Benchmark for Cs2Ba3(P2O7)2 (P212121)

Volume: calculated: HSE06+D3 17.21 Å³/atom; HSE06 17.97 Å³/atom; r²SCAN+D4 17.54 Å³/atom; PBEsol 17.48 Å³/atom; PBE+D3 17.82 Å³/atom; r²SCAN 17.77 Å³/atom; B3LYP 18.58 Å³/atom; PBE0 17.99 Å³/atom; vdW-DF3-opt2 17.47 Å³/atom; AM05 17.96 Å³/atom; LDA 16.62 Å³/atom; r²SCAN+D3 17.47 Å³/atom; RPBE 19.59 Å³/atom; PBE 18.44 Å³/atom | expt.: 17.60 Å³/atom (296 K, diffraction)